## CoCO3 [R-3c]
HSE06 results
computed direct gap E_g^dir: 4.72 eV

## MgNb2N4 [Fd-3m]
HSE06 results
computed direct gap E_g^dir: 0.86 eV

## ZrGe2N4 [R-3]
r2SCAN results
computed direct gap E_g^dir: 2.82 eV

## Fe2Re4O16(O2)·12H2O [P-1]
HSE06 results
computed direct gap E_g^dir: 2.88 eV

## (NH4)2Rb3Al4TaF22 [P1]
HSE06 results
computed direct gap E_g^dir: 6.39 eV
theoretical density: 3.28 g/cm³
energy relative to competing phases: 22 meV atom⁻¹

## Li3VO4 [Pmn2_1]
HSEsol results
computed direct gap E_g^dir: 5.98 eV
theoretical density: 2.75 g/cm³
energy relative to competing phases: -149 meV atom⁻¹
experimental value: optical gap = 3.87 eV (single crystal, UV-visible transmission edge)

## La3MnPO3Te [P4/nmm]
HSE06 results
computed direct gap E_g^dir: 1.93 eV
theoretical density: 6.06 g/cm³
energy relative to competing phases: 0 meV atom⁻¹

## Ba2CuCoN2 [P2_1/m]
r2SCAN results
computed direct gap E_g^dir: 0.19 eV